Calculations on Mg2CdCo3O6 (space group P3m1) with PET-OMat-S (machine-learned potential) yield a lowest optical phonon at the zone centre (negative if imaginary) of 68.12 cm⁻¹. Calculations on cubic Pt3Al with PBEsol yield an energy of formation of -0.71 eV per atom. In experiments on Pt3Al (P4/mbm), the formation enthalpy is -280 kJ/mol (quoted from the de Boer 1988 and Pretorius 1991 compilations). Calculations on wolframite-type MnReO4 (space group P2/c) with PBE+U yield a volume of 11.9 Å³ per atom. Calculations on Cs2MnSnTe4 (space group Fddd) with BLYP yield a net moment of 0.62 μB per atom. With PBEsol, we obtain for YInN2 (space group P3m1) a volume of 13.4 Å³ per atom. With PBE, we obtain for Na2Te (space group P63/mmc) an energy of formation of -0.86 eV per atom. When Na2Te (Fm-3m) is measured, the formation enthalpy is -349.4 kJ/mol (298 K). With rigid-ion Morse (force field), we obtain for Al2SiO5 (space group Pnnm) a volume of 10.5 Å³ per atom. When it is measured, the volume is 10.69 Å³/atom (diffraction). Calculations on SnGeSi4N8 (space group Pm) (-2% (001) biaxial strain) with PBE yield a volume of 11.6 Å³ per atom.